Q: What does rSCAN give for Rh3In [P63/mmc] (remark: doubtful: it includes the strain energy of another functional's geometry)?
A: The energy of formation is -0.21 eV per atom.

Task: estimate the DFT-r2SCAN result for TaNb3Co2Si4 [C2].
Answer: energy of formation -0.68 eV per atom

Task: estimate the WC result for Cu₃Pt [I4/mmm] (remark: doubtful: it includes the strain energy of another functional's geometry).
Answer: energy of formation -0.11 eV per atom
When Cu3Pt (Pm-3m) is measured, the formation enthalpy is -43.19 kJ/mol (powder, direct synthesis calorimetry).

Task: estimate the DFT-HSE06 result for V₃C [Cmcm] (remark: doubtful: it includes the strain energy of another functional's geometry).
Answer: energy of formation -0.50 eV per atom

Q: What does rev-vdW-DF2 give for Al₂CuSe₃I [Cm] (remark: doubtful: it includes the strain energy of another functional's geometry)?
A: The energy of formation is -0.75 eV per atom.

Q: What does DFT-HSE06 give for PdMgF₄ [Cmmm] (remark: doubtful: it includes the strain energy of another functional's geometry)?
A: The energy of formation is -2.33 eV per atom.

Task: estimate the DFT-PBEsol result for GaAu₂Zr [Fm3̄m].
Answer: energy of formation -0.51 eV per atom

Task: estimate the BLYP result for Al₄Ni₃Co₂Ti [P4mm].
Answer: energy of formation -0.55 eV per atom